Calculated properties

Measurements on Y2C (R-3m) find a resistivity of 217 μΩ cm (polycrystal, 300 K). DFT (PBEsol) predicts that Y2C (space group R-3m) has a softest optical mode frequency at q = 0 (negative if unstable) of 134.9 cm⁻¹, a 300 K lattice-scattering resistivity in the basal plane of 39.25 μΩ cm, a c-axis resistivity due to electron-phonon scattering at 300 K of 104.8 μΩ cm, an electron-phonon coupling parameter of 0.285 and an electron MFP at 300 K of 4.110 nm. DFT (PBEsol) predicts that LiYTe2 (space group R-3m) has a bulk elastic modulus of 36 GPa. As measured, Au (Fm-3m) at ambient pressure has a volume of 16.88 Å³/atom (293 K, diffraction). PET-OMAD-S (machine-learned potential) predicts that face-centered cubic gold (at a pressure of 12 GPa) has a volume per atom of 15.9 Å^3/atom. PET-MAD-S 1.6 (machine-learned potential) predicts that AlB2-type NbB2 (space group P6/mmm) has a volume per atom of 9.3 Å^3/atom. DFT (r2SCAN) gives L11 PtCu (space group R-3m) a ρλ product along [001] of 15.39 10⁻¹⁶ Ω m². DFT (PBEsol) predicts that antiperovskite Sc3InN has a ρ(300 K) of 20.0 μΩ cm. In the lab, SrAl2Ge2 (P-3m1) shows a = 4.225, c = 7.448 Å (trigonal CaAl2Si2-type, 300 K, powder X-ray diffraction). DFT (PBEsol) predicts that SrAl2Ge2 (space group P-3m1) has a volumetric mass density of 4.202 g/cm^3, a mean nearest-neighbour distance of 2.672 Å, an a-axis length of 4.215 Å, a unit-cell edge length c of 7.369 Å and a mean bond length between the Sr site and its 6 nearest neighbours of 3.142 Å. DFT (PBEsol) gives Ta2WN3 (space group P-6m2) a C33 of 767.5 GPa, a C44 of 180.6 GPa, a direction-averaged ωp of 4.482 eV, a bare in-plane plasma frequency ωp,ab of 4.792 eV, an ωp ∥ c of 3.787 eV and a direction-averaged resistivity scaling figure of merit (ρ0λ) of 11.97 10⁻¹⁶ Ω m². DFT-LDA gives SrAl4 (space group Fmmm) a density of states within about 0.4 eV of the Fermi energy of 0.293 states/eV per atom. In experiments on ZrC (Fm-3m) at ambient pressure, the volume is 12.98 Å³/atom (298 K, diffraction). DFT-LDA gives rock-salt zirconium monocarbide (at a pressure of 6 GPa) a volume per atom of 12.3 Å^3/atom. In experiments on SiC (3-layer polytype, F-43m), the highest zone-centre phonon is 795 cm⁻¹ (Raman). DFT (PBE) gives wurtzite silicon carbide (remark: without LO-TO splitting) a maximum zone-center phonon frequency (no LO-TO splitting) of 816 cm⁻¹. DFT (PBEsol) gives Li3In2 (space group R-3m) a ρλ product along [001] of 21.81 10⁻¹⁶ Ω m². optB88-vdW gives NbMo (space group Cmme) a density of states within about 0.2 eV of the Fermi energy of 0.634 states/eV per atom and an average Fermi velocity of 6.685 10⁵ m/s. DFT (r2SCAN) predicts that B2 WMo (space group Pm-3m) (remark: doubtful) has an average Fermi velocity of 6.033 10⁵ m/s. mBJ predicts that antifluorite lithium telluride (space group Fm-3m) (uniaxial strain ε = -1.2% along [111]) has a me* of 0.39 m_0. Experiment gives unstrained AgInO2 (3-layer polytype, R-3m) a smallest direct gap of 3.0 eV (powder, diffuse reflectance). AM05 gives delafossite AgInO2 (space group R-3m) (+2.4% biaxial strain in the (0001) plane) a theoretical lowest direct bandgap of 0.905 eV.